Calculated properties

MACE-MPA-0 (machine-learned potential) gives CeNiAlGa<sub>3</sub> [Cmcm] an atomic volume of 17.6 A^3/atom.
PBEsol predicts that NaAg2VS3Se [Cm] has a density of 3.238 g/cm³, a mean nearest-neighbour (NN) spacing of 2.353 Å, a unit-cell parameter a of 8.122 Å, a cell parameter along the b axis of 8.323 Å, a cell parameter along the c axis of 7.063 Å and a β (conventional cell) of 93.13 deg.
HSE06 gives AgCNSe [Pnnm] (-1.2% biaxial strain in the (010) plane) a calculated band gap of 3.12 eV.
Stillinger-Weber (force field) gives Hg<sub>4</sub>Se<sub>3</sub>Te [R3m] an incompressibility of 48 GPa.
PBEsol gives VOF (vanadium(III) oxyfluoride) [P4<sub>1</sub>2<sub>1</sub>2] an elastic tensor component C<sub>13</sub> of 143.7 GPa, an elastic tensor component C<sub>33</sub> of 289.0 GPa, an elastic tensor component C<sub>44</sub> of 69.27 GPa, a largest atomic spin magnetic moment of 1.585 μB and a Hill-averaged Poisson ratio of 0.345.
LDA gives In4GaAs4Bi [R3m] (remark: doubtful: it includes the strain energy of another functional's geometry) a formation energy per atom of -0.15 eV per atom.
LDA gives NpSn3 [Pm-3m] (+1.5% biaxial strain in the (001) plane) an atomic volume of 23.5 A^3/atom. In experiments on unstrained NpSn3 (Pm-3m), the volume is 24.77 Å³/atom (diffraction).
WC predicts that MgCdZn2O4 [Pm] (+2% biaxial strain in the (010) plane, other dimensions held) has a calculated band gap of 0.67 eV.
r2SCAN predicts that Ti2V4MoWGe4 [Cm] has a formation energy per atom of -0.13 eV per atom.
PBEsol gives LiTaOsSn [F-43m] an ε<sub>s</sub> of 37.8.
TM predicts that PbHg<sub>2</sub>Te<sub>3</sub> [P-3m1] has a DOS within ~0.2 eV of E<sub>F</sub> of 0.310 states/eV per atom.
PBEsol predicts that RbZrBr3 [P63/mmc] (remark: doubtful: the cells may be in different spin or electronic states, so their differences needn't come from the stated change) has a cell parameter along the c axis of 5.740 Å.
PBEsol gives Pb<sub>2</sub>Hg<sub>2</sub>S<sub>3</sub>Te [Amm2] a formation energy per atom of -0.20 eV per atom.
HSEsol predicts that SrAgSb [P-6m2] has a calculated minimum direct band gap of 0.719 eV.
MEAM (force field) predicts that Mn4Co3Fe [P4/mmm] has an incompressibility of 171 GPa.
BEEF-vdW predicts that Ag3AuIn8 [I4122] (remark: doubtful: it includes the strain energy of another functional's geometry) has a formation energy per atom of -0.02 eV per atom.
WC gives Co3Ru3MoTa [No. 115] (+0.75% [100]/[001] shear strain) a calculated band gap of 0.00 eV.
HSE06 predicts that In<sub>2</sub>Al<sub>3</sub>N<sub>3</sub>P<sub>2</sub> [R3m] (+3% uniaxial strain along [0001]) has a calculated band gap of 0.00 eV.
SOGGA predicts that Ba<sub>2</sub>CoB<sub>2</sub>O<sub>6</sub> [R-3m] has an atomic volume of 11.9 A^3/atom.
PBEsol gives PdSiSe3 [C2/m] (+2% uniaxial strain along [100]) a calculated band gap of 0.90 eV.
SCAN gives SnGe<sub>3</sub>SSe<sub>3</sub> [I4mm] (remark: doubtful: it includes the strain energy of another functional's geometry) a formation energy per atom of -0.20 eV per atom.
PBEsol gives MgZrPd<sub>2</sub> [P6<sub>3</sub>/mmc] an incompressibility of 132 GPa.
PBEsol gives Pt<sub>4</sub>NiCu<sub>3</sub> [P4/mmm] an atomic volume of 13.2 A^3/atom.
r2SCAN gives CrFe<sub>5</sub>Ni [R3m] (remark: doubtful) a DOS within ~0.2 eV of E<sub>F</sub> of 0.962 states/eV per atom, a DOS spin polarization near E<sub>F</sub> of -43.88 % and a largest atomic spin magnetic moment of 2.986 μB.